{"compound": "monoclinic TlSbF₄", "space_group": "C2, no. 5", "system": "+2% (001) biaxial strain, out-of-plane dimension fixed", "method": "r2SCAN", "remark": "without LO-TO splitting", "highest zone-center phonon [cm⁻¹]": 521}
{"compound": "orthorhombic TiTa₂C₃", "space_group": "Immm, no. 71", "method": "SevenNet-0 (machine-learned potential)", "remark": "without LO-TO splitting", "highest zone-center phonon [cm⁻¹]": 569}
{"compound": "rhombohedral barium hexafluorohafnate", "space_group": "R-3m, no. 166", "method": "r2SCAN", "remark": "without LO-TO splitting", "highest zone-center phonon [cm⁻¹]": 608}
{"compound": "CaAsH", "space_group": "P21/m", "system": "on the lattice of SrAsH", "method": "r2SCAN", "remark": "without LO-TO splitting", "highest zone-center phonon [cm⁻¹]": 2002}
{"compound": "Ag5Au", "space_group": "Pmmm", "method": "PBEsol", "remark": "without LO-TO splitting", "highest zone-center phonon [cm⁻¹]": 173}
{"compound": "rhombohedral Ga₄AlN₂As₃", "space_group": "R3m, no. 160", "system": "same cell size and shape as Ga₄AlN₂P₃", "method": "PBEsol", "remark": "without LO-TO splitting", "highest zone-center phonon [cm⁻¹]": 732}
{"compound": "Ag4SiGeTe6", "space_group": "Cm", "method": "r2SCAN", "remark": "without LO-TO splitting", "highest zone-center phonon [cm⁻¹]": 353}
{"compound": "cubic PdCu₄Sn", "space_group": "F-43m, no. 216", "method": "r2SCAN", "remark": "without LO-TO splitting", "highest zone-center phonon [cm⁻¹]": 333}
{"compound": "orthorhombic BaPb₃Se₄", "space_group": "Cmmm, no. 65", "method": "LDA", "remark": "without LO-TO splitting", "highest zone-center phonon [cm⁻¹]": 156}
{"compound": "rhombohedral Ta₂V₃Mn", "space_group": "R-3m, no. 166", "system": "same cell size and shape as Zr₂V₃Mn", "method": "HSE06", "remark": "without LO-TO splitting", "highest zone-center phonon [cm⁻¹]": 362}
{"compound": "cubic LiYRhBi", "space_group": "F-43m, no. 216", "method": "PBEsol", "remark": "without LO-TO splitting", "highest zone-center phonon [cm⁻¹]": 324}
{"compound": "rhombohedral MgLa₂SnO₆", "space_group": "R-3, no. 148", "system": "+0.8% [0001] uniaxial strain", "method": "r2SCAN", "remark": "without LO-TO splitting", "highest zone-center phonon [cm⁻¹]": 679, "expt.": "unstrained MgLa2SnO6 (P21/c): highest zone-centre phonon 668.6 cm⁻¹ (powder, Raman)"}
{"compound": "β-Ga2Se3", "space_group": "Cc", "system": "-0.8% biaxial strain in the (001) plane", "method": "PBEsol", "remark": "without LO-TO splitting", "highest zone-center phonon [cm⁻¹]": 281}
{"compound": "orthorhombic ordered Ge₁.₅Sn₁.₅C", "space_group": "Pmm2, no. 25", "method": "HSE06", "remark": "without LO-TO splitting", "highest zone-center phonon [cm⁻¹]": 727}
{"compound": "tetragonal Zr₃RhNi₂", "space_group": "P4/mmm, no. 123", "method": "r2SCAN", "remark": "without LO-TO splitting", "highest zone-center phonon [cm⁻¹]": 187}
{"compound": "rhombohedral ordered Sc₀.₅Ga₀.₅N", "space_group": "R3m, no. 160", "method": "PBEsol", "remark": "without LO-TO splitting", "highest zone-center phonon [cm⁻¹]": 688}
{"compound": "rhombohedral LaScO₂", "space_group": "R-3m, no. 166", "system": "at a pressure of 12 GPa", "method": "HISS", "remark": "without LO-TO splitting", "highest zone-center phonon [cm⁻¹]": 693}
{"compound": "orthorhombic potassium plumbate", "space_group": "Cmc2₁, no. 36", "method": "PBEsol", "remark": "without LO-TO splitting", "highest zone-center phonon [cm⁻¹]": 578}
{"compound": "hexagonal ordered Si₀.₅Sn₀.₅", "space_group": "P6₃mc, no. 186", "system": "(0001) biaxial strain, ε = +1%", "method": "r2SCAN", "remark": "without LO-TO splitting", "highest zone-center phonon [cm⁻¹]": 350}
{"compound": "hexagonal Zr₄GaO₂S", "space_group": "P-6m2, no. 187", "method": "SevenNet-0 (machine-learned potential)", "remark": "without LO-TO splitting", "highest zone-center phonon [cm⁻¹]": 397}
{"compound": "tetragonal NiAgCu₂", "space_group": "P4mm, no. 99", "method": "EAM (force field)", "remark": "without LO-TO splitting", "highest zone-center phonon [cm⁻¹]": 246}
{"compound": "HfNb2Mo", "space_group": "P4/mmm", "system": "+1.5% shear strain between [001] and [100]", "method": "PBEsol", "remark": "without LO-TO splitting", "highest zone-center phonon [cm⁻¹]": 230}
{"compound": "triclinic CdAlGaSe₃Te", "space_group": "P1, no. 1", "system": "(100) biaxial strain, ε = +3%", "method": "PBEsol", "remark": "without LO-TO splitting", "highest zone-center phonon [cm⁻¹]": 348}
{"compound": "TiWGe2Si2", "space_group": "C2", "method": "PBEsol", "remark": "without LO-TO splitting", "highest zone-center phonon [cm⁻¹]": 405}
{"compound": "trigonal Sn₃S₂Se₄", "space_group": "P-3m1, no. 164", "system": "(0001) biaxial strain, ε = +4.5%", "method": "rVV10", "remark": "doubtful: it relaxed to a cell whose proportions differ from the given one's by over 8%; without LO-TO splitting", "highest zone-center phonon [cm⁻¹]": 257}
{"compound": "trigonal HfSSe", "space_group": "P3m1, no. 156", "method": "rVV10", "remark": "without LO-TO splitting", "highest zone-center phonon [cm⁻¹]": 307}
{"compound": "tetragonal La₄SnSe₃", "space_group": "I4/mmm, no. 139", "system": "+1.6% uniaxial deformation along [100], cell otherwise fixed", "method": "PBEsol", "remark": "without LO-TO splitting", "highest zone-center phonon [cm⁻¹]": 179}
{"compound": "tetragonal KGaTe₂", "space_group": "I4/mcm, no. 140", "method": "PBEsol", "remark": "without LO-TO splitting", "highest zone-center phonon [cm⁻¹]": 223}
{"compound": "tetragonal ordered Zr₂.₅Ti₀.₅Sn", "space_group": "I4/mmm, no. 139", "system": "+4.5% shear, axes [001] and [110]", "method": "r2SCAN", "remark": "without LO-TO splitting", "highest zone-center phonon [cm⁻¹]": 208}
{"compound": "trigonal Li₃YAs₂", "space_group": "P-3m1, no. 164", "method": "PBEsol", "remark": "without LO-TO splitting", "highest zone-center phonon [cm⁻¹]": 453}
{"compound": "Al2B3N5", "space_group": "R3m", "method": "r2SCAN", "remark": "without LO-TO splitting", "highest zone-center phonon [cm⁻¹]": 1227}
{"compound": "orthorhombic YScNi₂Al₄", "space_group": "Amm2, no. 38", "method": "MACE-MPA-0 (machine-learned potential)", "remark": "without LO-TO splitting", "highest zone-center phonon [cm⁻¹]": 359}